A freestanding sheet of WTe₂ (ε_biax = +1.6% in plane) was studied in PBEsol, where its calculated minimum direct energy gap equals 1.027 eV. Li₄Cd₂SnGeS₈ (space group Pm) (under an applied pressure of 2 GPa) was studied in PBE0@PBE, where its calculated minimum direct energy gap equals 3.994 eV. ordered Ge₀.₇₅Sn₀.₂₅O₂ (space group C2/m) was studied in LDA, where its calculated minimum direct energy gap equals 0.933 eV. ZrSi₂N₄ (space group Pm) (in the unit cell of GeSi₂N₄) was studied in GFN1-xTB (tight binding), where its calculated minimum direct energy gap equals 1.033 eV. Within r²SCAN, Ga₂AlSb₃ (space group Pm) (+2% uniaxial deformation along [001], cell otherwise fixed) is found to have a calculated minimum direct energy gap of 0.543 eV. Li₂ZrWO₆ (space group R3) (-1% (0001) biaxial strain) was studied in vdW-DF-cx, where its calculated minimum direct energy gap equals 3.199 eV. Mg₂HgSeTe₂ (space group I-4m2) (in the unit cell of Cd₂HgSeTe₂) was studied in HSE03, where its calculated minimum direct energy gap equals 1.315 eV. Mg₄As₂O₉ (space group P-3c1) (50% unlike-species pairs, P-3c1 ordering) was studied in PBE, where its calculated minimum direct energy gap equals 3.163 eV. PbBaZr2O6 (space group P4/mmm) (-1% uniaxial strain along [100]) was studied in HSE06, where its calculated minimum direct energy gap equals 4.778 eV. When CdCl2 (R-3m) is measured, the band gap is 6.4 eV (single crystal, near-normal-incidence reflectance). Within r²SCAN, CdCl₂ (space group Fm-3m) is found to have a calculated minimum direct energy gap of 2.873 eV. Experimentally, unstrained MgSiO3 (enstatite, Pbca) has a band gap of 8.8 eV (300 K, normal-incidence specular reflectance). HT-clinoenstatite MgSiO₃ (-1% strain applied along the [001] axis) was studied in SCAN, where its calculated minimum direct energy gap equals 5.267 eV. ordered AgI₀.₅Br₀.₅ (space group P4/mmm) was studied in HSE06, where its calculated minimum direct energy gap equals 3.484 eV. Within PBE+D3, GeSi₂N₄ (space group Imma) ((001) in-plane biaxial strain of +1.6%, no out-of-plane cell relaxation) is found to have a calculated minimum direct energy gap of 1.631 eV. Within WC, W₂TeO₉ (space group Cmmm) (under +3% shear between [100] and [001]) is found to have a calculated minimum direct energy gap of 1.093 eV. Within rSCAN, In₂GeSiO₇ (space group Cm) is found to have a calculated minimum direct energy gap of 3.209 eV. Experiment gives unstrained SnSe (orthorhombic layered Pmcn, Pnma) a smallest direct gap of 1.05 eV (300 K, polarised white-light reflection/transmission). alpha-SnSe (space group Pnma) (-1.6% (100) biaxial strain) was studied in PBE0@PBE, where its calculated minimum direct energy gap equals 1.562 eV.